{"compound": "P", "space_group": "P2/m", "system": "+0.5% uniaxial strain along [010]", "experiment": "unstrained P (black phosphorus (orthorhombic), Cmce): band gap = 0.33 eV (4.4 K, scanning tunneling spectroscopy)", "method": "HSE06+D3(BJ)", "calculated energy band gap [eV]": 0.0}